First-principles data

crystal  space group  system  theory  result  observed
trigonal GaAlScN3  P3m1  -  DFT (PBE)  C13 89.86 GPa; C33 488.9 GPa; C44 123.0 GPa; Voigt-Reuss-Hill Poisson ratio ν_VRH 0.234; isotropic aggregate VP 9.019 km/s; aggregate shear-wave velocity VS 5.317 km/s  -
tetragonal ordered AlAs0.5Sb0.5  P-4m2  -  DFT (PBEsol)  C13 46.24 GPa; C33 92.46 GPa; C44 42.68 GPa; Voigt-Reuss-Hill Poisson ratio ν_VRH 0.270; hardness (Vickers, empirical estimate) 5.068 GPa; isotropic aggregate VP 5.147 km/s  -
hexagonal PdLi  P-6m2  -  DFT (PBEsol)  C13 40.25 GPa; C33 138.4 GPa; C44 23.81 GPa; Voigt-Reuss-Hill Poisson ratio ν_VRH 0.317; isotropic aggregate VP 4.548 km/s; aggregate shear-wave velocity VS 2.356 km/s  -
NbHfCN  P4/mmm  -  DFT (r2SCAN)  C13 129.8 GPa; C33 564.9 GPa; C44 151.5 GPa; Drude plasma energy ħω_p averaged over directions 7.473 eV; basal-plane Drude plasma energy ħω_p 7.550 eV; free-carrier plasma energy in the c direction 7.315 eV  -
beta-ZnPd  P4/mmm  -  DFT (PBEsol)  C13 153.0 GPa; C33 188.7 GPa; C44 91.92 GPa; Drude plasma energy ħω_p averaged over directions 7.266 eV; basal-plane Drude plasma energy ħω_p 6.224 eV; free-carrier plasma energy in the c direction 8.996 eV  -
hcp Sc  -  at 4 GPa  DFT (PBEsol)  C13 39.88 GPa; C33 123.7 GPa; C44 35.99 GPa; Voigt-Reuss-Hill Poisson ratio ν_VRH 0.270; isotropic aggregate VP 6.011 km/s; aggregate shear-wave velocity VS 3.375 km/s  Sc (P63/mmc) at ambient pressure: C13 = 29.4 GPa (295 K, measured values compiled by Hearmon), C33 = 107 GPa (single crystal), longitudinal speed of sound = 5.57 km/s (polycrystal, transducer transit time), transverse speed of sound = 3.07 km/s (polycrystal, transducer transit time); Sc (hcp, α, P63/mmc) at ambient pressure: Poisson's ratio = 0.279 (298 K); Sc (α, hcp, P63/mmc) at ambient pressure: C44 = 27.7 GPa (300 K)
trigonal TiSi2C3  P3m1  -  DFT (PBEsol)  C13 92.90 GPa; C33 420.8 GPa; C44 32.94 GPa; Voigt-Reuss-Hill Poisson ratio ν_VRH 0.322; isotropic aggregate VP 9.433 km/s; aggregate shear-wave velocity VS 4.830 km/s  -
tetragonal Cu2AgRh  P4/mmm  -  DFT (r2SCAN)  C13 157.9 GPa; C33 200.9 GPa; C44 99.69 GPa; Drude plasma energy ħω_p averaged over directions 5.877 eV; basal-plane Drude plasma energy ħω_p 5.992 eV; free-carrier plasma energy in the c direction 5.642 eV  -